DFT results

With PBE, we obtain for Mg₂ScGa₃O₈ [Cm, No. 8] a cell volume per atom of 11 A^3/atom.

With PBE+D3(BJ), we obtain for titanium disulfide [P3̄m1, No. 164] a cell volume per atom of 18 A^3/atom. Measurements on it find a volume of 19.14 Å³/atom (diffraction).

Calculations on In2GaB2P5 [R3m] with r2SCAN yield a cell volume per atom of 19 A^3/atom.

With vdW-DF-cx, we obtain for 2H-Si₀.₅Ge₀.₅ (+2.4% biaxial strain in the (0001) plane) a cell volume per atom of 23 A^3/atom.

With PBEsol, we obtain for InGa₂Sb₃ [I4̄m2, No. 119] a cell volume per atom of 31 A^3/atom.

Calculations on ZrSnTe₄ [Cmmm, No. 65] with PBEsol yield a cell volume per atom of 34 A^3/atom.

Calculations on spinel cadmium indate [Fd3̄m, No. 227] (+1.6% biaxial strain in the (001) plane) with SevenNet-l3i5 (machine-learned potential) yield a cell volume per atom of 15 A^3/atom. When unstrained CdIn2O4 (Fd-3m) is measured, the volume is 13.75 Å³/atom (diffraction).

Calculations on 2H-molybdenum ditelluride (+2.4% uniaxial strain along [1-100]) with rVV10 yield a cell volume per atom of 27 A^3/atom. Experiment gives unstrained MoTe2 (P63/mmc) a volume of 24.96 Å³/atom (diffraction).

With PET-OMat-S (machine-learned potential), we obtain for Au₂PbP₂ [Cmcm, No. 63] (-1.5% biaxial strain in the (010) plane) a cell volume per atom of 21 A^3/atom. In experiments on unstrained Au2PbP2 (Cmcm), the volume is 20.64 Å³/atom (diffraction).

Calculations on LaAgO₂ [R3̄m, No. 166] with PBE yield a cell volume per atom of 20 A^3/atom.

Calculations on AuLi2AsTe4 [P-42m] (-0.8% biaxial strain in the (110) plane) with SevenNet-0 (machine-learned potential) yield a cell volume per atom of 31 A^3/atom.

Calculations on Cd₃B₂Pb₃C₂ [P6̄m2, No. 187] (at 16 GPa) with PBE yield a cell volume per atom of 17 A^3/atom.

With RPBE, we obtain for SiGe3O8 [Pmm2] a cell volume per atom of 10 A^3/atom.

With PET-OMat-S (machine-learned potential), we obtain for W₂CoNi [P4/mmm, No. 123] (remark: not the ground state) a cell volume per atom of 13 A^3/atom.

Calculations on cubic strontium titanate [Pm3̄m, No. 221] with LDA yield a cell volume per atom of 11 A^3/atom. As measured, SrTiO3 (Pm-3m) has a volume of 11.91 Å³/atom (diffraction).

With PBE, we obtain for CuGaBTe₄ [I4̄, No. 82] (-2% uniaxial strain along [001]) a cell volume per atom of 26 A^3/atom.